cubic perovskite RbMnCl3 by a test of r2SCAN's magnetic order (no splitting calculated) -> average altermagnetic spin splitting (HSE06) 0.000 eV
monoclinic Cu2NiCrO4 (P2/m) by r2SCAN+U -> E_form -1.35 eV atom⁻¹
orthorhombic TlTaSe3 (Pnma) by r2SCAN+rVV10 -> bulk elastic modulus 36 GPa
orthorhombic HgTa2Se4 (Imm2) by r2SCAN+rVV10 -> total magnetic moment per atom 0.00 μB per atom
monoclinic NaFe2F5 (P21/m) by DFT-PBE -> mass per unit volume 3.83 g/cm3, energy relative to the most stable decomposition products 100 meV atom⁻¹, cohesion energy 4.18 eV atom⁻¹
monoclinic ThTe2I2 (C2/m) by r2SCAN+rVV10 -> E_form -1.17 eV atom⁻¹
tetragonal Tl2MgSnS4 (I-42m) by r2SCAN+rVV10 -> total magnetic moment per atom 0.00 μB per atom
Cs2CaYBr6 (P-6m2) by DFT-HSE06 -> theoretical minimum direct energy gap 1.45 eV
KAgVF7 (Imma) by r2SCAN+U -> theoretical minimum direct energy gap 0.31 eV
LiYCdAs2 (P3m1) by DFT-HSE06 -> theoretical minimum direct energy gap 1.54 eV
hexagonal LaRu3Si2 (P6/mmm) by DFT-r2SCAN -> mass per unit volume 8.25 g/cm3, energy relative to the most stable decomposition products 93 meV atom⁻¹, total DOS at the Fermi energy 0.26 per eV per atom
orthorhombic Cs3CuO3 (Imm2) by DFT-r2SCAN -> mass per unit volume 4.54 g/cm3, energy relative to the most stable decomposition products 32 meV atom⁻¹, cohesion energy 3.19 eV atom⁻¹
monoclinic Na3TaO4 (P2/c) by DFT-r2SCAN -> theoretical bandgap 5.21 eV
trigonal Li6CaPb2 (P-3m1) by DFT-r2SCAN -> mass per unit volume 4.59 g/cm3, energy relative to the most stable decomposition products 12 meV atom⁻¹, cohesion energy 2.32 eV atom⁻¹, total DOS at the Fermi energy 0.08 per eV per atom
rhombohedral AgCrF6 (R-3) by r2SCAN+U -> cell volume per atom 12.4 A^3/atom
trigonal ZrNCl (P3m1) by r2SCAN+D4 -> cell volume per atom 19.0 A^3/atom; vs experimental value: ZrNCl (R-3m): volume 17.29 Å³/atom (diffraction)
orthorhombic CrVO5 (Pnma) by r2SCAN+rVV10 -> total magnetic moment per atom 0.14 μB per atom
hexagonal BaRuO3 (P63/mmc), double counting: following, kelvin: 600 by PBEsol+DMFT at 600 K, paramagnetic -> band gap of the paramagnetic state from DMFT 0.0 eV, effective mass enhancement from dynamical mean-field theory 2.0, Sommerfeld constant per formula unit calculated within DMFT 22.7 mJ/(mol K²), maximum persistent local magnetic moment along one axis in the paramagnetic state (DMFT) 0.8 μ_B, largest instantaneous local magnetic moment along one axis from DMFT 1.67 μ_B
AlOF (P21/c) by HSE06+D3 -> cell volume per atom 10.4 A^3/atom
triclinic (H3PO)(PI3) (P1) by r2SCAN+D4 -> E_form -0.33 eV atom⁻¹
triclinic Mn2(SO4)3 (P-1) by DFT-r2SCAN -> maximum on-site magnetic moment 3.31 μ_B, saturation magnetisation μ_0M_s 0.00 T, energy change from FM to the most stable non-FM ordering -5 meV per magnetic atom
K3AgO2 (Ibam) by DFT-r2SCAN -> total magnetic moment per atom 0.00 μB per atom
FePaO4 (I41/amd) by r2SCAN+U -> mass per unit volume 7.16 g/cm3
hexagonal GdPa2Sb3 (P63/mmc) by DFT-PBE -> total magnetic moment per atom 0.84 μB per atom
cubic Cs2KP (F-43m) by r2SCAN+rVV10 -> cell volume per atom 36.5 A^3/atom
monoclinic Rb2Na3IO6 (C2/m) by r2SCAN+rVV10 -> modulus of rigidity (G) 32 GPa, elastic modulus 82 GPa
orthorhombic Sc2ZrCu2Si3 (Cmcm) by DFT-PBE -> total magnetic moment per atom 0.00 μB per atom
orthorhombic Ag3AsS4 (Pmn21) by DFT-HSE06 -> theoretical minimum direct energy gap 1.73 eV
RaMnO2 (P21/c) by r2SCAN+U -> maximum on-site magnetic moment 3.86 μ_B, saturation magnetisation μ_0M_s 0.00 T, energy change from FM to the most stable non-FM ordering -142.7 meV per magnetic atom
B1 ScAs by DFT-r2SCAN -> bulk elastic modulus 92 GPa
hexagonal TiHgB (P63/mmc) by DFT-r2SCAN -> theoretical bandgap 0.00 eV
orthorhombic LiSrP (Pnma) by r2SCAN+rVV10 -> mass per unit volume 3.24 g/cm3, energy relative to the most stable decomposition products -68 meV atom⁻¹, cohesion energy 3.53 eV atom⁻¹